Simulation summary

[DFT-PBE] orthorhombic SrSnO3 [Pnma], (001) surface, 8.7 Å film: conduction band minimum below the vacuum level = 4.70 eV
[DFT-PBEsol] chalcopyrite CuInSe2 [I-42d], (110) surface, 8.1 Å film: conduction band minimum below the vacuum level = 4.39 eV [experiment: CuInSe2 (chalcopyrite, I-42d): electron affinity = 4.26 eV]
[DFT-PBEsol] AlBNP (0 1 0) surface [#8], 7.7 Å thick: conduction band minimum below the vacuum level = 4.15 eV
[DFT (LDA)] Hf2MgO5 (0 0 1) surface [#63], 10.4 Å thick: conduction band minimum below the vacuum level = 1.82 eV
[DFT-HSE06] tin(IV) selenide, 2D sheet: conduction band minimum below the vacuum level = 5.14 eV
[DFT-HSE06] InO3Sc (1 0 0) surface [#12], 11.5 Å thick: conduction band minimum below the vacuum level = 3.58 eV
[DFT-PBEsol] Pt2S6Sn, Br_S defect (next to 1 Pt and 2 Sn) in a sheet, site fraction 1/18: conduction band minimum below the vacuum level = 4.82 eV
[PBE0@PBE] AlAsPTl (11-20) surface [#156], 4.1 Å thick: conduction band minimum below the vacuum level = 3.27 eV
[HSE06@PBE] HfPtS4 [#10], 2D sheet, thickness of 2 layers (remark: doubtful: the cells may differ in a second way, such as a distortion that only some of them made, so their differences needn't come from the stated change): conduction band minimum below the vacuum level = 4.95 eV
[DFT-PBEsol] α-quartz silicon dioxide (0001) surface, 9.1 Å thick: conduction band minimum below the vacuum level = 4.69 eV [experiment: SiO2 (amorphous): electron affinity = 0.9 eV (300 K, approximate)]
[HSEsol] HfO2 [P21212], (010) surface, 7.7 Å film: conduction band minimum below the vacuum level = 1.57 eV [experiment: HfO2 (phase not stated): electron affinity = 2.5 eV]
[PBE+D3(BJ)] cubic BAs [F-43m], (110) surface, 10.2 Å film: conduction band minimum below the vacuum level = 4.52 eV
[DFT-PBEsol] CdMgS4Zn2 (11-20) surface [#156], 5.9 Å thick: conduction band minimum below the vacuum level = 3.59 eV
[DFT-r2SCAN] titania-B (1 0 0) surface, 11.6 Å thick (remark: doubtful: the cell's symmetry or starting geometry may have kept it from a lower structure): conduction band minimum below the vacuum level = 4.23 eV [experiment: TiO2 (rutile, P42/mnm): electron affinity = 4 eV (single crystal, vacuum-reduced n-type, derived using Au work function 4.9 eV, Au Schottky barrier height)]
[PBE+D3(BJ)] Si2GeN4 [P21/m], (010) surface, 5.9 Å film: conduction band minimum below the vacuum level = 4.47 eV
[DFT-PBE] ClHNa2 (11-20) surface [#166], 5.6 Å thick: conduction band minimum below the vacuum level = 1.56 eV
[r²SCAN+D4] InSbSe3 [#160], 2D sheet, 1L (remark: doubtful): conduction band minimum below the vacuum level = 5.07 eV
[r²SCAN+rVV10] gallium monosulfide [#166], 2D sheet, thickness of 3 layers: conduction band minimum below the vacuum level = 3.81 eV
[DFT-PBE] strontium nitride fluoride (11-20) surface [#166], 7.6 Å thick: conduction band minimum below the vacuum level = 1.86 eV
[DFT (LDA)] In2NAs [R3m], (11-20) surface, 5.8 Å film: conduction band minimum below the vacuum level = 4.77 eV
[DFT-PBEsol] NaAgBi2Cl8, sheet: conduction band minimum below the vacuum level = 4.65 eV
[DFT-r2SCAN] PbSe2Sn (11-20) surface [#166], 8.7 Å thick: conduction band minimum below the vacuum level = 3.51 eV
[revPBE+D3(BJ)] Ga2SeTe, 2D sheet (remark: doubtful): conduction band minimum below the vacuum level = 3.84 eV
[DFT-PBE] chalcopyrite copper aluminium diselenide (1 1 0) surface, 3.9 Å thick: conduction band minimum below the vacuum level = 2.99 eV